First-principles data

1. La₂AgF₈ [C2/m]: HSE06 size of the largest magnetic moment inside any silver atomic sphere 0.62 μB
2. Cs₂CrVBr₆ [C2/m]: HSE06 size of the largest magnetic moment inside any chromium atomic sphere 3.54 μB, size of the largest magnetic moment inside any vanadium atomic sphere 2.56 μB
3. Na3Mn2SbO6 [C2/m]: HSE06 size of the largest magnetic moment inside any manganese atomic sphere 4.27 μB
4. Ba₂MnPtO₆ [P-3m1]: HSE06 size of the largest magnetic moment inside any manganese atomic sphere 2.62 μB
5. NaLi2(CO3)2 [P-1]: HSE06 size of the largest magnetic moment inside any oxygen atomic sphere 0.14 μB
6. Ca₂CrSbO₆ [P2₁/c]: HSE06 size of the largest magnetic moment inside any chromium atomic sphere 2.46 μB; vs experiment: ordered moment 2.6 μB (for Cr, low-temperature neutron powder diffraction)
7. CoPtCrO₆ [C2/c]: HSE06 size of the largest magnetic moment inside any cobalt atomic sphere 3.06 μB, size of the largest magnetic moment inside any chromium atomic sphere 1.84 μB, size of the largest magnetic moment inside any oxygen atomic sphere 0.30 μB, size of the largest magnetic moment inside any platinum atomic sphere 0.21 μB
8. Ba₃Rh₂O₇ [I4/mmm]: HSE06 size of the largest magnetic moment inside any rhodium atomic sphere 0.48 μB, size of the largest magnetic moment inside any oxygen atomic sphere 0.16 μB
9. hexagonal elpasolite Cs₂NaCrF₆: HSE06 size of the largest magnetic moment inside any chromium atomic sphere 2.44 μB
10. Sr4MnRuO8 [Cmmm]: HSE06 size of the largest magnetic moment inside any manganese atomic sphere 3.33 μB, size of the largest magnetic moment inside any ruthenium atomic sphere 1.55 μB
11. CaLaCrWO₆ [Pc]: HSE06 size of the largest magnetic moment inside any chromium atomic sphere 2.35 μB, size of the largest magnetic moment inside any tungsten atomic sphere 0.83 μB
12. NiRhTeO₆ [P4₂nm]: HSE06 size of the largest magnetic moment inside any nickel atomic sphere 1.72 μB, size of the largest magnetic moment inside any rhodium atomic sphere 0.58 μB, size of the largest magnetic moment inside any oxygen atomic sphere 0.13 μB
13. Cs₂UI₄F₂ [C2/m]: HSE06 size of the largest magnetic moment inside any uranium atomic sphere 1.57 μB
14. Cs₆ZnFeO₅ [Cm]: HSE06 size of the largest magnetic moment inside any iron atomic sphere 3.27 μB, size of the largest magnetic moment inside any oxygen atomic sphere 0.14 μB
15. Ce₄WO₁₀ [I4/m]: HSE06 size of the largest magnetic moment inside any tungsten atomic sphere 1.10 μB
16. Ba₄YMo₃O₁₂ [Immm]: HSE06 size of the largest magnetic moment inside any molybdenum atomic sphere 0.96 μB
17. SrY(BO₃)₂ [R-3]: HSE06 size of the largest magnetic moment inside any oxygen atomic sphere 0.12 μB
18. CdUF₆ [Fm-3m]: HSE06 size of the largest magnetic moment inside any uranium atomic sphere 1.67 μB
19. SrTiVO₅ [C2/c]: HSE06 size of the largest magnetic moment inside any vanadium atomic sphere 0.72 μB
20. Tl₂GaCrCl₆ [P-1]: HSE06 size of the largest magnetic moment inside any chromium atomic sphere 2.84 μB
21. SrVF₅ [C2/c]: HSE06 size of the largest magnetic moment inside any vanadium atomic sphere 1.51 μB
22. Li2TlMnCl6 [P-1]: HSE06 size of the largest magnetic moment inside any manganese atomic sphere 3.77 μB
23. LiBiCu₂F₈ [I422]: HSE06 size of the largest magnetic moment inside any copper atomic sphere 0.81 μB
24. Sr₂FeTeO₆ [P-1]: HSE06 size of the largest magnetic moment inside any iron atomic sphere 3.41 μB
25. LiV₄OF₁₁ [P1]: HSE06 size of the largest magnetic moment inside any vanadium atomic sphere 1.54 μB
26. K2Zr7Cl18 [P-1]: HSE06 size of the largest magnetic moment inside any zirconium atomic sphere 0.18 μB
27. VMo2O6 [P42/mnm]: HSE06 size of the largest magnetic moment inside any vanadium atomic sphere 1.15 μB, size of the largest magnetic moment inside any molybdenum atomic sphere 1.07 μB
28. cobalt dioxide [C2/m]: HSE06 size of the largest magnetic moment inside any cobalt atomic sphere 0.90 μB, size of the largest magnetic moment inside any oxygen atomic sphere 0.10 μB
29. Mn₃OF₅ [C2/m]: HSE06 size of the largest magnetic moment inside any manganese atomic sphere 4.23 μB
30. Na₄PtSc₃O₈ [C2/m]: HSE06 size of the largest magnetic moment inside any platinum atomic sphere 0.49 μB, size of the largest magnetic moment inside any oxygen atomic sphere 0.18 μB
31. copper(II) tantalate [P4₂/mnm]: HSE06 size of the largest magnetic moment inside any copper atomic sphere 0.81 μB
32. Ga2VCl8 [C2/c]: HSE06 size of the largest magnetic moment inside any vanadium atomic sphere 2.50 μB